First-principles data

When IrSi2As3 in P21/m is calculated with r²SCAN, the volume is 19.8 Å³ per atom.
When beta-NbON is calculated with r²SCAN+rVV10, the volume is 10.7 Å³ per atom. Experiment gives it a volume of 10.65 Å³/atom (diffraction).